Simulation summary

| formula | symmetry | case | method | remark | result | experiment |
|---|---|---|---|---|---|---|
| tetragonal Ni₂BaP₂ | I4/mmm | - | DFT (PBE) | - | lattice constant a 3.952 Å; lattice constant c 11.97 Å; density 5.622 g/cm³; mean distance to the nearest neighbour 2.480 Å; shortest distance between two atoms 2.254 Å | a = 3.947, c = 11.82 Å |
| RhB | P63/mmc | S substituting for B, 1 in 16 | DFT (PBEsol) | - | lattice constant a 3.402 Å; lattice constant c 4.077 Å; mean distance from the doped site to its 8 nearest neighbours 2.276 Å; change in volume per atom 2.552 % | - |
| orthorhombic AlGa₃Ni₂La₂ | Cmmm | - | DFT (PBE) | - | lattice constant a 4.239 Å; lattice constant b 17.78 Å; lattice constant c 4.268 Å; density 6.518 g/cm³; mean distance to the nearest neighbour 2.646 Å; shortest distance between two atoms 2.433 Å | - |
| rhombohedral ordered Ge₀.₅Si₂.₅N₄ | R-3m | C substitutional on N (C_N) (next to 4 Si), dopant: C, 6.25% | DFT (PBE) | - | lattice constant a 5.577 Å; lattice constant c 13.86 Å; mean distance from the doped site to its 4 nearest neighbours 1.944 Å; change in volume per atom 1.063 % | - |
| Hf2Zr2S5Se3 | Cm | - | PBE+D3(BJ) | - | lattice constant a 13.35 Å; lattice constant b 3.659 Å; lattice constant c 12.65 Å; density 5.695 g/cm³; mean distance to the nearest neighbour 2.571 Å; β of the conventional cell 117.9 ° | - |
| monoclinic ordered Zr₀.₂₅Ti₀.₇₅O₂ | Pm | - | r2SCAN meta-GGA | - | lattice constant a 6.040 Å; lattice constant b 3.800 Å; lattice constant c 9.193 Å | - |
| NiAs-type AlP | - | C substitutional on P (C_P), biaxial ε_∥ = -0.5% on (0001), doping level 1/36 | DFT (PBEsol) | - | lattice constant a 3.552 Å; lattice constant c 5.740 Å; mean distance from the doped site to its 6 nearest neighbours 2.199 Å; change in volume per atom -0.572 % | - |
| trigonal Ge₂Si | P3m1 | As substitutional on Si (As_Si) (site 1 of 2), biaxially strained by +4.5% in the (0001) plane ({111} in cubic notation), substituted fraction 1/8 | DFT (PBEsol) | - | lattice constant a 4.138 Å; lattice constant c 9.478 Å; mean distance from the doped site to its 4 nearest neighbours 2.560 Å; change in volume per atom -0.208 % | - |
| tetragonal ordered Hf₀.₇₅Zr₀.₂₅N | I4/mmm | - | DFT (PBE) | - | lattice constant a 4.557 Å; lattice constant c 9.107 Å | - |
| orthorhombic ordered Zr₀.₅Ti₀.₅O₂ | Pmc2₁ | - | DFT (PBE) | - | lattice constant a 3.902 Å; lattice constant b 9.436 Å; lattice constant c 6.199 Å | - |
| orthorhombic GaCa | Cmcm | Sn substitutional on Ga (Sn_Ga), dopant: Sn, 25% | DFT (PBEsol) | - | lattice constant a 4.449 Å; lattice constant b 11.19 Å; lattice constant c 4.282 Å; mean distance from the doped site to its 2 nearest neighbours 2.747 Å; change in volume per atom 7.482 % | - |
| tetragonal V₄SrCs₂O₁₂ | P4/mmm | F substitutional on O (F_O) (2-fold site), dopant: F, 8.33% | DFT (PBE) | - | lattice constant a 8.050 Å; lattice constant c 5.730 Å; mean distance from the doped site to its 2 nearest neighbours 1.958 Å; change in volume per atom 1.843 % | - |
| Co2Al5 | C2/m | - | DFT (PBE) | - | lattice constant a 8.476 Å; lattice constant b 3.614 Å; lattice constant c 6.149 Å; β of the conventional cell 97.18 ° | - |
| 3R-InCuO₂ | - | Cd substitutional on Cu (Cd_Cu), 1 out of 7 | DFT (PBE) | - | lattice constant a 3.368 Å; lattice constant c 17.81 Å; mean distance from the doped site to its 2 nearest neighbours 2.137 Å; change in volume per atom 2.293 % | - |
| Al2PSb | R3m | - | DFT (PBE) | - | lattice constant a 4.142 Å; lattice constant c 20.41 Å; density 3.396 g/cm³; mean distance to the nearest neighbour 2.468 Å; shortest distance between two atoms 2.387 Å | - |
| orthorhombic SnMg₁₄Sb | Amm2 | - | DFT (PBEsol) | - | lattice constant a 10.08 Å; lattice constant b 6.797 Å; lattice constant c 10.63 Å | - |
| rhombohedral AuKC₂N₂ | R-3 | Sr substitutional on K (Sr_K) (site 1 of 2), 1 out of 6 | DFT (PBE) | - | lattice constant a 7.371 Å; lattice constant c 26.42 Å; mean distance from the doped site to its 6 nearest neighbours 2.632 Å; change in volume per atom -4.553 % | - |
| monoclinic WO₃ | P2₁/c | N substitutional on O (N_O) (site 2 of 3), dopant: N, 8.33% | DFT (PBEsol) | doubtful | lattice constant a 5.355 Å; lattice constant b 5.360 Å; lattice constant c 7.791 Å; change in volume per atom 2.421 % | - |
| natisite-type TiLi₂GeO₅ | - | - | DFT (PBEsol) | - | lattice constant a 6.609 Å; lattice constant c 4.419 Å | a = 6.611, c = 4.437 Å (X-ray powder diffraction) |
| orthorhombic MoTiN | Imma | - | DFT (PBEsol) | - | lattice constant a 4.139 Å; lattice constant b 4.255 Å; lattice constant c 8.031 Å; density 7.410 g/cm³; mean distance to the nearest neighbour 2.022 Å; shortest distance between two atoms 1.988 Å | - |
| CV2 | - | (10-10) film, about 10 Å thick | DFT (PBEsol) | - | lattice constant a 2.868 Å; lattice constant b 4.487 Å; mean distance to the nearest neighbour 1.987 Å; height between the outermost atoms 8.558 Å | - |
| rhombohedral ordered Sn₀.₁₂₅Si₀.₃₇₅Ge₀.₅ | R3m | In substitutional on Sn (In_Sn), 1 out of 4 | DFT (PBEsol) | - | lattice constant a 4.000 Å; lattice constant c 39.85 Å; mean distance from the doped site to its 4 nearest neighbours 2.558 Å; change in volume per atom -0.333 % | - |
| trigonal GaIn₂PAs₂ | P3m1 | - | DFT (PBE) | - | lattice constant a 4.217 Å; lattice constant c 10.39 Å | - |
| aurostibite (AuSb₂) | - | Ge substitutional on Sb (Ge_Sb), 1 out of 16 | DFT (PBE) | - | lattice constant a 6.746 Å; mean distance from the doped site to its 4 nearest neighbours 2.716 Å; change in volume per atom -1.492 % | - |